DFT results

orthorhombic TaLaO4, at 6 GPa
functional: PET-OMat-S (machine-learned potential)
volume: 13.4 Å³/atom
observed: TaLaO4 (Cmc21) at ambient pressure: volume 13.70 Å³/atom (diffraction)

CoPd [R-3m, #166], -0.75% biaxial strain in the (0001) plane
functional: MACE-MPA-0 (machine-learned potential)
remark: not the ground state
volume: 13.3 Å³/atom

InPd3EuMg2 [Pmmn, #59]
functional: PBE+U
volume: 21.3 Å³/atom

tetragonal Ni3La4O10, +1.5% uniaxial strain along [001]
functional: DFT (PBEsol)
volume: 11.7 Å³/atom
observed: unstrained Ni3La4O10 (Cmce): volume 12.16 Å³/atom (diffraction)